DFT results

At the PET-OMat-S (machine-learned potential) level, In<sub>2</sub>Al<sub>3</sub>N<sub>4</sub>Sb (#44) shows a volume of 15.4 Å³ per atom.

According to DFT (PBEsol), ZnMn<sub>2</sub>CrO<sub>6</sub> (#146) ((0001)-plane biaxial strain: -0.75%) has a volume of 9.5 Å³ per atom.

At the DFT (PBEsol) level, Rb2IrBr5 (P4/mmm) shows a volume of 33.5 Å³ per atom.

At the PET-OMat-S (machine-learned potential) level, FeCoPd<sub>4</sub>Ni<sub>10</sub> (#12) shows a volume of 12.2 Å³ per atom.

At the vdW-DF-cx level, CsBrF<sub>2</sub> (#166) shows a volume of 31.3 Å³ per atom.

At the DFT (PBEsol) level, La<sub>4</sub>OsRhFe<sub>2</sub>Si<sub>8</sub> (#8) ((001)-plane biaxial strain: +0.5%) shows a volume of 18.2 Å³ per atom.

According to DFT (r2SCAN), Ge<sub>6</sub>SSe<sub>3</sub>Te<sub>2</sub> (#156) has a volume of 24.6 Å³ per atom.

According to vdW-DF3-opt1, RbIn<sub>3</sub>I<sub>4</sub> (#65) has a volume of 42.0 Å³ per atom.

At the DFT (PBEsol) level, Sc5SiSe4S (C2/m) (-3% biaxial strain in the (001) plane) shows a volume of 19.9 Å³ per atom.

At the hybrid DFT (HSE06) level, Li<sub>2</sub>CaY<sub>3</sub>S<sub>6</sub> (#12) shows a volume of 20.9 Å³ per atom.

According to SG4, TaNb<sub>3</sub>B<sub>4</sub> (#221) (under uniaxial strain of +1.6% in the [110] direction) has a volume of 12.0 Å³ per atom.

At the r2SCAN+SOC level, La<sub>3</sub>CP (#63) shows a volume of 24.8 Å³ per atom.

According to PET-OMAD-S (machine-learned potential), Hf<sub>4</sub>MnRh<sub>3</sub> (#123) has a volume of 16.4 Å³ per atom.

At the hybrid DFT (HSE06) level, Rh<sub>2</sub>B<sub>3</sub> (#194) shows a volume of 9.6 Å³ per atom.

According to DFT (PBEsol), WPd6Ga (P4/mmm) has a volume of 14.5 Å³ per atom.

At the DFT (PBEsol) level, BaAg<sub>2</sub>SnSe<sub>3</sub>Te (#1) ((001)-plane biaxial strain: -3%) shows a volume of 27.4 Å³ per atom.

According to hybrid DFT (HSE06), RbKZnS (#216) has a volume of 31.2 Å³ per atom.

According to optPBE-vdW, Pt<sub>4</sub>Cd<sub>3</sub>Al (#139) has a volume of 17.1 Å³ per atom.

At the DFT (PBEsol) level, RbGaHf<sub>2</sub>O<sub>6</sub> (#123) ((110)-plane biaxial strain: +4.5%) shows a volume of 15.3 Å³ per atom.

According to DFT (r2SCAN), Co<sub>6</sub>PtGe<sub>4</sub> (#156) ((0001)-plane biaxial strain: +1.5%) (remark: doubtful) has a volume of 13.4 Å³ per atom.

According to hybrid DFT (HSE06), MnNi7 (Fm-3m) has a volume of 11.3 Å³ per atom.

At the PET-OMat-S (machine-learned potential) level, ZrIr<sub>2</sub>Co (#123) ((100)-plane biaxial strain: -1.2%) shows a volume of 14.7 Å³ per atom.

According to DFT (PBEsol), Hf<sub>2</sub>IrPtCu<sub>2</sub>Al<sub>2</sub> (#115) has a volume of 15.2 Å³ per atom.

At the hybrid DFT (HSE06) level, Al4SnSiTe2 (I-4) (+2% biaxial strain in the (001) plane) shows a volume of 28.8 Å³ per atom.

At the DFT (r2SCAN) level, TaIr<sub>7</sub> (#225) shows a volume of 14.6 Å³ per atom.

According to DFT (LDA), Sc<sub>4</sub>CdCu<sub>2</sub>Zn (#166) has a volume of 17.2 Å³ per atom.

At the GAM level, K<sub>5</sub>CuAs<sub>2</sub> (#166) shows a volume of 34.0 Å³ per atom. Experiment gives K5CuAs2 (P63/mmc) a volume of 29.38 Å³/atom (diffraction).

At the hybrid DFT (HSE06) level, Ni<sub>6</sub>Pd<sub>2</sub>Sn<sub>3</sub>Sb (#25) shows a volume of 16.0 Å³ per atom.

According to PET-OMat-S (machine-learned potential), Co<sub>3</sub>Ge (#221) has a volume of 11.4 Å³ per atom.

According to hybrid DFT (HSE06), Rb2Pt4SeS5 (Cm) has a volume of 25.1 Å³ per atom.

At the SCAN+rVV10 level, Zr<sub>3</sub>Sc<sub>3</sub>Rh<sub>4</sub>In<sub>6</sub> (#38) (at 16 GPa) shows a volume of 17.6 Å³ per atom.

According to DFT (r2SCAN), Pd<sub>5</sub>Au<sub>2</sub>Cu (#139) (under uniaxial strain of +2.25% in the [100] direction) has a volume of 15.3 Å³ per atom.